Q: What does GW (G0W0 from PBE) give for macedonite (PbTiO3) (in the BaTiO3 lattice)?
A: The calculated band gap is 3.5 eV.

Q: What does r2SCAN give for NaCaCo2F7 in Imma, #74?
A: The largest spin moment on one atom is 2.760 μB.

Q: What does SCAN give for TiSnS2Se2 in C2/m (+2% uniaxial strain along [010])?
A: The calculated band gap is 0.0 eV.

Q: What does PBEsol give for BaAg2TiSe4 in I222 (+2% biaxial strain in the (001) plane)?
A: The longest distance from Se to its first shell of neighbours is 2.542 Å and the strain normal to the (001) plane is -1.772 %.

Task: estimate the MACE-MPA-0+D3(BJ) (machine-learned potential) result for NaLaSn2O6 in Fm-3m, #225.
Answer: energy of formation -2.3 eV per atom

Q: What does r2SCAN give for Ca2LaCP in P4mm (+1.5% biaxial strain in the (001) plane, other dimensions held) (remark: doubtful: the gap is so narrow that the bands may be crossed or inverted)?
A: The calculated band gap is 0.1 eV.

Task: estimate the AM05 result for TiTaO4 in Cmmm, #65.
Answer: density of states within about 0.2 eV of the Fermi level 0.540 states/eV per atom, spin polarisation near the Fermi level 49.41 % and largest spin moment on one atom 0.488 μB

Q: What does PBE give for a two-dimensional (2D) nanosheet of As2Se3 (uniaxially strained in-plane by +2.4%, normal to a shortest lattice vector, remaining dimensions unchanged)?
A: The energy relative to the unstrained cell is 1.088 meV/atom and the uniaxial stress, positive in tension is 0.424 N/m.

Task: estimate the PBEsol result for AgCu2Sn in Amm2 (+2% biaxial strain in the (100) plane, other dimensions held).
Answer: mean distance to the nearest neighbour 2.697 Å, shortest distance from Ag to its first shell of neighbours 2.718 Å and longest distance from Ag to its first shell of neighbours 3.113 Å

Q: What does PET-MAD-S 1.6 (machine-learned potential) give for gamma-CuI?
A: The volume is 27 Å³ per atom.
Measurements on CuI (F-43m) find a volume of 27.74 Å³/atom (diffraction).

Task: estimate the PET-OMAD-S (machine-learned potential) result for ZnPbSTe in R3m, #160.
Answer: shear modulus (Hill average) 13.82 GPa, Young's modulus (Hill average) 38.31 GPa, elastic constant C11 76.83 GPa, elastic constant C12 50.43 GPa, elastic constant C13 47.21 GPa and elastic constant C33 64.95 GPa

Q: What does PBEsol+D3 give for ordered Al0.5In0.5GaO3 in P-3m1, #164 ((0001) biaxial strain, ε = +0.5%)?
A: The mean electron mass is 0.23 electron masses.

Task: estimate the PBEsol result for ordered Sn0.5Ge0.5Se0.5S1.5 in P1, #1.
Answer: volume 26 Å³ per atom

Task: estimate the MACE-MPA-0 (machine-learned potential) result for ordered Ga0.625Al0.375N in Cm, #8 ((001) biaxial strain, ε = +1.2%).
Answer: volume 12 Å³ per atom

Q: What does PBE give for chalcopyrite CuGaTe2 in I-42d (-1.6% biaxial strain in the (001) plane)?
A: The energy relative to the unstrained cell is 3.073 meV/atom and the mean in-plane stress, positive in tension is -1.122 GPa.

Task: estimate the PET-MAD-S 1.6 (machine-learned potential) result for cotunnite (PbCl2) ((010) biaxial strain, ε = +1.5%).
Answer: volume 27 Å³ per atom
In experiments on unstrained PbCl2 (Pnma), the volume is 25.91 Å³/atom (diffraction).

Q: What does PBE give for Ba3PBi in P-6m2?
A: The volume is 50 Å³ per atom.

Q: What does GFN1-xTB (tight binding) give for ordered Ge0.125Si0.875 in Cmm2, #35?
A: The volume is 23 Å³ per atom.

Q: What does PBEsol give for bcc Ni?
A: The net moment is 0.6 μB per atom.
Experiment gives Ni (bcc, Im-3m) a saturation moment per atom of 0.52 μB (film under 3.5 nm thick on GaAs(001)).

Task: estimate the SevenNet-0 (machine-learned potential) result for FeSb3 in Im-3, #204.
Answer: bulk modulus 79 GPa
Measurements on it find a bulk modulus of 86 GPa (skutterudite (CoAs3 type), powder, high-pressure XRD).

Task: estimate the PBEsol result for Ac2ZnGe in Fm-3m.
Answer: density of states within about 0.2 eV of the Fermi level 0.877 states/eV per atom, mean Fermi velocity 3.750 10⁵ m/s, shear modulus (Hill average) 22.24 GPa, Young's modulus (Hill average) 58.36 GPa, elastic constant C11 74.22 GPa and elastic constant C12 40.59 GPa

Task: estimate the r2SCAN+rVV10 result for GePtS2Se2 in P3m1, #156 (remark: doubtful: the average over energy may be far from the value at the Fermi level itself, and can even change the other way).
Answer: density of states within about 0.4 eV of the Fermi level 0.139 states/eV per atom

Q: What does HSE06 give for ordered CuIn0.5Ga0.5O2 in P-3m1, #164?
A: The calculated band gap is 1.9 eV.

Q: What does PBE give for ordered AlAs0.5P0.5 in P-4m2, #115 (-1.5% uniaxial deformation along [110])?
A: The mean transverse strain is 0.498 %.

Q: What does PBE give for TlY2CuS4 in Cmcm, #63?
A: The hole mass (harmonic mean over directions) is 0.680 m_e.

Task: estimate the PBE result for MoNBr in Cmmm, #65 (at 6 GPa).
Answer: volume 16 Å³ per atom

Q: What does HSE06@PBE give for a two-dimensional (2D) nanosheet of W2MoS4Se2 (+2% in-plane biaxial strain) (remark: doubtful)?
A: The electron affinity is 4.0 eV.

Q: What does PBE give for MgCd3Zn2S6 in P3m1, #156 (+0.75% uniaxial deformation along [1-100])?
A: The lattice constant a is 4.057 Å, the lattice constant c is 19.91 Å, the density is 4.028 g/cm³, the mean distance to the nearest neighbour is 2.452 Å, the shortest distance from Mg to its first shell of neighbours is 2.459 Å and the longest distance from Mg to its first shell of neighbours is 2.469 Å.

Q: What does PBE give for α-quartz SiO2 ((0001) biaxial strain, ε = +2.4%)?
A: The volume is 14 Å³ per atom.
In experiments on unstrained SiO2 (P3221), the volume is 12.56 Å³/atom (diffraction).

Q: What does PBEsol give for cubic Mo4GaSe8 (under biaxial strain of +2.4% in the (110) plane, other dimensions fixed)?
A: The largest spin moment on one atom is 0.164 μB, the energy relative to the unstrained cell is 10.63 meV/atom and the mean in-plane stress, positive in tension is 4.024 GPa.

Task: estimate the vdW-DF result for KLaSn2O6 in P4/mmm, #123 (remark: doubtful: it includes the strain energy of another functional's geometry).
Answer: energy of formation -2.1 eV per atom

Task: estimate the LDA result for TaMoS4 in P-6m2 (-2% biaxial strain in the (0001) plane).
Answer: density of states within about 0.2 eV of the Fermi level 0.393 states/eV per atom